Within r2SCAN with spin–orbit coupling, NaTlAl2Cl8 in No. 148 is found to have a r2SCAN gap with the coupling of 5.18 eV.

Within r2SCAN with spin–orbit coupling, Th(SO4)2·9H2O in No. 11 is found to have a r2SCAN gap with the coupling of 5.61 eV.

Within r2SCAN with spin–orbit coupling, K4OSe in No. 14 is found to have a r2SCAN gap with the coupling of 1.65 eV.

NaSCN·2H2O in No. 15 was studied in r2SCAN with spin–orbit coupling, where its r2SCAN gap with the coupling equals 4.60 eV.

Sr4(BO3)2(O2) in No. 2 was studied in r2SCAN with spin–orbit coupling, where its r2SCAN gap with the coupling equals 3.75 eV.

Within r2SCAN with spin–orbit coupling, C10H2F4 in P21/c is found to have a r2SCAN gap with the coupling of 3.02 eV.

C20H8Br2O2 in P21/c was studied in r2SCAN with spin–orbit coupling, where its r2SCAN gap with the coupling equals 1.20 eV.

Tl4TeCl2 in No. 122 was studied in r2SCAN with spin–orbit coupling, where its r2SCAN gap with the coupling equals 1.03 eV.

Within r2SCAN with spin–orbit coupling, Zn2ZrF8 in No. 12 is found to have a r2SCAN gap with the coupling of 5.35 eV.

Within r2SCAN with spin–orbit coupling, SrCa4Cu2N4 in No. 130 is found to have a r2SCAN gap with the coupling of 0.47 eV.

RaH2SiP4O14 in No. 2 was studied in r2SCAN with spin–orbit coupling, where its r2SCAN gap with the coupling equals 6.51 eV.

Y2Se2S in No. 63 was studied in r2SCAN with spin–orbit coupling, where its r2SCAN gap with the coupling equals 0.88 eV.

Within r2SCAN with spin–orbit coupling, C12H8Br2S in No. 7 is found to have a r2SCAN gap with the coupling of 2.45 eV.

Within r2SCAN with spin–orbit coupling, C15H13FO2 in No. 2 is found to have a r2SCAN gap with the coupling of 3.31 eV.

Within r2SCAN with spin–orbit coupling, K2BaThS4 in No. 10 is found to have a r2SCAN gap with the coupling of 2.68 eV.

β-thallium indium disulfide was studied in r2SCAN with spin–orbit coupling, where its r2SCAN gap with the coupling equals 1.71 eV. In experiments on TlInS2 (C2/c), the band gap is 2.2 eV (indirect).

AuInS2 in No. 194 was studied in r2SCAN with spin–orbit coupling, where its r2SCAN gap with the coupling equals 1.26 eV.

Ca4Bi6O13 in No. 38 was studied in r2SCAN with spin–orbit coupling, where its r2SCAN gap with the coupling equals 2.15 eV. In experiments on it, the band gap is 2.82 eV (powder, diffuse reflectance).

RaY2F8 in C2/m was studied in r2SCAN with spin–orbit coupling, where its r2SCAN gap with the coupling equals 7.91 eV.

Within r2SCAN with spin–orbit coupling, ThCdAsN in No. 166 is found to have a r2SCAN gap with the coupling of 0.68 eV.

Na3P3O9·6H2O in No. 2 was studied in r2SCAN with spin–orbit coupling, where its r2SCAN gap with the coupling equals 5.83 eV.

Within r2SCAN with spin–orbit coupling, Ba2ZnSbAs in P21/m is found to have a r2SCAN gap with the coupling of 0.55 eV.

C8H16N6O6S2 in P-1 was studied in r2SCAN with spin–orbit coupling, where its r2SCAN gap with the coupling equals 4.40 eV.

Sc2Br2Cl in No. 12 was studied in r2SCAN with spin–orbit coupling, where its r2SCAN gap with the coupling equals 0.78 eV.

Within r2SCAN with spin–orbit coupling, C12H23Al2NO in No. 2 is found to have a r2SCAN gap with the coupling of 4.20 eV.

PbCd2UO6 in R-3 was studied in r2SCAN with spin–orbit coupling, where its r2SCAN gap with the coupling equals 1.53 eV.

K2Bi2O5 in No. 1 was studied in r2SCAN with spin–orbit coupling, where its r2SCAN gap with the coupling equals 2.34 eV.

Within r2SCAN with spin–orbit coupling, lanthanum oxysulfate in No. 15 is found to have a r2SCAN gap with the coupling of 5.30 eV. In the lab, it shows a band gap of 5.3 eV (monoclinic).

Na7O2Br3 in I4/mmm was studied in r2SCAN with spin–orbit coupling, where its r2SCAN gap with the coupling equals 2.62 eV.

Li2BaAsH in No. 63 was studied in r2SCAN with spin–orbit coupling, where its r2SCAN gap with the coupling equals 1.47 eV.

Within r2SCAN with spin–orbit coupling, C12H12N2OS in No. 4 is found to have a r2SCAN gap with the coupling of 3.32 eV.

HfAuAl in No. 216 was studied in r2SCAN with spin–orbit coupling, where its r2SCAN gap with the coupling equals 0.72 eV.